Calculated properties

Lu17PdAl6O36 (P1, No. 1)
functional: r2SCAN
energy of formation: -3.55 eV per atom

nickeline (NiAs) (P6_3/mmc, No. 194), (11-24) surface plane, no spin
functional: r2SCAN
work function: 4.92 eV

(120)-oriented Ga3SiCN3 surface (Pmn2_1, No. 31)
functional: r2SCAN
ionization potential: 5.37 eV

ordered CuIn0.5Al0.5Te2 (I-4, No. 82), point defect Mn_{In}
functional: r2SCAN+rVV10, against HSE06's band edges
defect's acceptor level, above the valence-band top: 0.13 eV
defect's deepest level, from the nearer band edge: 0.13 eV

Zr3Sb (I-4)
functional: r2SCAN+rVV10
density: 7.14 g/cm³
energy above competing phases: -17 meV/atom
cohesive energy: 5.78 eV/atom
states at Fermi level: 0.60 per eV per atom

(001)-oriented InSbSe surface (C2/m, No. 12)
functional: r2SCAN+rVV10
surface energy: 0.15 J/m²

ordered Ta0.5Nb0.5S2 (Pm, No. 6)
functional: r2SCAN+rVV10
volume: 19.7 Å³ per atom

wurtzite-derived Mg2SbN3 (Cmc21)
functional: G0W0 from r2SCAN (with r2SCAN's spin-orbit coupling added)
theoretical least direct gap by G0W0 with spin-orbit coupling: 3.09 eV
theoretical excess of the least direct gap over the band gap by G0W0 with spin-orbit coupling: 0.00 eV

Rb2EuF5 (Pnma, No. 62)
functional: r2SCAN
volume: 18.2 Å³ per atom

(310)-oriented SrNi4Sn2 surface (I4/mcm, No. 140), no spin
functional: r2SCAN
work function: 3.85 eV

cubic BAs
functional: r2SCAN
net moment: 0.00 μB per atom

Mg2In (P-62m)
functional: r2SCAN
shear modulus: 18 GPa
Young's modulus: 47 GPa

ordered CdSe0.5S0.5 (Pna2_1, No. 33)
functional: r2SCAN+rVV10
net moment: 0.00 μB per atom

C14 Ti2Ni3Si
functional: r2SCAN
energy of formation: -0.64 eV per atom

Zr3CTe (Cmcm, No. 63)
functional: r2SCAN
density: 7.28 g/cm³
energy above competing phases: -20 meV/atom
cohesive energy: 6.29 eV/atom
states at Fermi level: 0.29 per eV per atom

La4Cu3Si (Pmm2)
functional: r2SCAN
theoretical band gap: 0.00 eV

Ba2La3Si7 (Cmcm)
functional: r2SCAN
energy of formation: -0.61 eV per atom

La3Sn (Pm-3m), compare: elements
functional: PBEsol
volume in PBEsol: 30.22 Å³ per atom
formation energy in PBEsol: -0.523 eV per atom
largest moment on an atom in PBEsol: 0.00 μB
measured: volume = 33.65 Å³/atom (diffraction)

Sc4GeN3 (P6_3/mmc, No. 194)
functional: r2SCAN
volume: 13.3 Å³ per atom

double perovskite Sr2CaUO6
functional: r2SCAN
density: 5.98 g/cm³
energy above competing phases: -18 meV/atom
cohesive energy: 6.21 eV/atom

Y12Si5S28 (P3, No. 143)
functional: r2SCAN
net moment: 0.00 μB per atom

L12 ScPd3 (Pm-3m)
functional: r2SCAN
shear modulus: 58 GPa
Young's modulus: 155 GPa

SrNiSi3 (I4mm, No. 107)
functional: r2SCAN
shear modulus: 64 GPa
Young's modulus: 157 GPa

TiTe5 (Cmcm, No. 63)
functional: r2SCAN+D4
exfoliation energy: 14.4 meV/Å²
exfoliation energy without the dispersion term: 4.31 meV/Å²

Li2MnSiS4 (I-4, No. 82)
functional: HSE06
theoretical least direct gap: 4.05 eV

(100)-oriented ordered Ba0.75Sr0.25ZrO3 surface (I4/mmm, No. 139)
functional: HSE06, as a correction to r2SCAN+rVV10
remark: from the mean of two faces 1.5 eV apart
ionisation energy by HSE06: 5.44 eV
electron affinity by HSE06: 0.72 eV

Ca7Sc16RhSe32 (P-1, No. 2)
functional: HSEsol
remark: the magnetic order is undecided
net moment: 0.02 μB per atom

ordered In0.2Ga0.8Sb (R3m, No. 160), point defect Pd_{In}
functional: r2SCAN+rVV10, against HSE06's band edges
defect's acceptor level, above the valence-band top: 0.20 eV
defect's deepest level, from the nearer band edge: 0.20 eV

PbMg12Cd3Te16 (I-43m, No. 217)
functional: HSEsol
theoretical band gap: 2.20 eV

Ni2CoTi3(PO4)6 (R3, No. 146)
functional: r2SCAN+U
volume: 12.0 Å³ per atom

Ba7PbW16O48 (C2/m, No. 12)
functional: r2SCAN+U
energy of formation: -2.40 eV per atom

Li6TlSn (R-3m, No. 166)
functional: r2SCAN+rVV10
elongation of the equilibrium shape: 1
flatness of the equilibrium shape: 1.04
mean surface energy of the equilibrium shape: 0.728 J/m²
formation energy of a 5 nm particle: -0.237 eV per atom
sphericity of the equilibrium shape: 0.97